Ba2Ca2Zn2AsPBi2 (Cm), at 4.5 GPa / DFT-r2SCAN / volume: 27.0 Å^3/atom
In3BP4 (#166), pressure: 6 GPa / BEEF-vdW / volume: 17.3 Å^3/atom
AgIn2PSe2 (#119) / DFT-PBEsol / volume: 26.7 Å^3/atom
α-cristobalite GeO2 / DFT-PBEsol (remark: doubtful) / volume: 14.9 Å^3/atom [expt.: GeO2 (P42/mnm): volume = 9.23 Å³/atom (diffraction)]
cubic CsPbBr3 (#221), +0.5% [110] uniaxial strain / DFT-PBEsol / volume: 40.7 Å^3/atom [expt.: unstrained CsPbBr3 (Pm-3m): volume = 40.45 Å³/atom (diffraction)]
La3YIn4 intermetallic (#123) / MACE-MPA-0 (machine-learned potential) / volume: 29.9 Å^3/atom
Rb2UO4 (I4/mmm) / SevenNet-0 (machine-learned potential) / volume: 19.5 Å^3/atom
zinc indium gallium germanide Zn2In2GaGe (#1), -1.6% (001) biaxial strain / DFT-r2SCAN / volume: 19.5 Å^3/atom
strontium nickel oxide Sr2Ni3O5 (#71) / MACE-MPA-0 (machine-learned potential) / volume: 12.9 Å^3/atom
ScB3N4 (#38), ordered Imm2 structure / DFT-HSE06 / volume: 8.1 Å^3/atom
Mo3Ru3Ga2 intermetallic (#160), +3% (0001) biaxial strain / DFT-PBEsol / volume: 14.7 Å^3/atom
Si6CSn4Ge (P1), -0.5% biaxial strain in the (010) plane / DFT-PBEsol / volume: 22.1 Å^3/atom
EuNiPb3 (I4mm) / DFT-PBEsol / volume: 25.8 Å^3/atom
In2Ga2GeO8 (C2/m), -2% biaxial strain in the (001) plane / DFT-PBEsol / volume: 12.2 Å^3/atom
In2Al3P4Sb (#8) / PET-MAD-S 1.6 (machine-learned potential) / volume: 24.0 Å^3/atom
Co2AuSn4 intermetallic (#166), pressure: 2.5 GPa / DFT-r2SCAN / volume: 18.9 Å^3/atom